r2SCAN, of the electrons alone, at long wavelengths predicts that Hg2SnBr6 (P-1) has a linear birefringence of 0.463 and a n of 2.337.
r2SCAN, from the optical spectrum gives D019 SnMg3 a free-carrier plasma energy of 6.17 eV.
HSE06 hybrid DFT predicts that stillwellite-type lanthanum borogermanate (#144) has a computed direct gap Eg^dir of 6.10 eV.
anisotropic Eliashberg theory in PBEsol predicts that HfNb4MoSn2 (P-4m2) has an anisotropic Eliashberg Tc of 21.3 K.
r2SCAN meta-GGA gives Al2Au2Sr (#129) a magnetization M of 0.00 μ_B/atom.
DFT (PBE) predicts that Ta2BS2 (P-3m1) has a formation enthalpy of -0.95 eV/atom.
r2SCAN meta-GGA gives Al2ThGe2 (#164) a cell volume per atom of 21.8 A^3/atom.
When NbSb2 (C2/m) is measured, the volume is 22.25 Å³/atom (130 K, diffraction). r2SCAN meta-GGA predicts that NbSb2 (C2/m) has a cell volume per atom of 22.9 A^3/atom.
B3LYP predicts that calcite-type indium orthoborate (#167) has a computed direct gap Eg^dir of 5.21 eV and a density of 5.36 g/cm^3.
Experiment gives AgCaSb (Pnma) a volume of 24.75 Å³/atom (diffraction). r2SCAN, at 300 K with vibrations gives AgCaSb (#62) an equilibrium volume at room temperature (r2SCAN + phonons) of 25.44 A^3/atom.
In experiments on MnB (Cmcm), the saturation moment per atom is 0.77 μB (10 K, vibrating-sample magnetometry). r2SCAN meta-GGA predicts that CrB-type manganese monoboride has a maximum magnetic moment on an individual atom of 2.16 μB, a saturation magnetic polarisation Js of 1.46 T, a spin polarization ratio at the Fermi energy (absolute value) of 8 % and an energy of the lowest non-ferromagnetic order relative to the ferromagnetic state of 5 meV per magnetic atom.
an optimally tuned hybrid (PBE-based) predicts that Mo2PdO7 (#1) has a tuned short-range exact-exchange mixing parameter of 26.5 % and a spread Ω of the Wannier function used in the optimal tuning of 2.18 Å².
HSE06 hybrid DFT predicts that MgB2O4 (Pbcn) has a computed band gap Eg of 6.99 eV.
r2SCAN meta-GGA gives AgBiS2 (silver bismuth disulfide) (#15) an energy relative to the most stable decomposition products of 1 meV per atom.
Experimentally, TeO2 (P41212) has a volume of 14.66 Å³/atom (diffraction). r2SCAN+rVV10 gives TeO2 (tellurium dioxide) (#14) a cell volume per atom of 18.2 A^3/atom.
r2SCAN+rVV10 gives Cr3BiS6 (#12) a me* of 0.34 m_0.
a calculation of effective masses (r2SCAN on HSE06's structure, without spin-orbit coupling) gives Tl3PS4 (I-43m) a hole effective mass in the lightest direction of 1.98 m_0, a maximum eigenvalue of the hole effective-mass tensor of 1.98 m_0, an energy separation to the next band at the valence band maximum of 0.08 eV, a smallest vertical gap to the next band up among states near the conduction band edge of 0.00 eV, a minimum splitting between the top two valence bands near the VBM of 0.00 eV and an absolute CBM offset between spin channels of 0.00 eV.
PBEsol with the coupling to phonons predicts that La2ThIn (P4/mmm) has a γ of 33.58 mJ/(mol K²).
r2SCAN+rVV10 gives Ba2ThSnO6 (C2/m) a magnetization M of 0.00 μ_B/atom.
r2SCAN meta-GGA gives RbNaSiO3 (Pc) a hydrostatic piezoelectric strain constant of 0.4 pC/N and a highest piezoelectric charge constant in shear of 40.5 pC/N.
a fit to the RPA's screening (on r2SCAN's bands) gives SmTlO2 (#166) an inverse screening length μ of 1.30 Å⁻¹.
r2SCAN meta-GGA predicts that beta-LiPb (Pm-3m) has a B0 of 35 GPa.
When CdGa2Se4 (I-4) is measured, the band gap is 2.43 eV. r2SCAN+D4 gives defect chalcopyrite cadmium gallium selenide a computed band gap Eg of 1.99 eV.
a symmetry test for piezoelectricity predicts that InNaS2 (#166) has a max. harvester FoM e31,f²/ε of 0.0 GPa, a hydrostatic piezoelectric strain constant of 0.0 pC/N, a highest piezoelectric charge constant in shear of 0.0 pC/N and a k²_max (thickness-shear mode) of 0.0 %.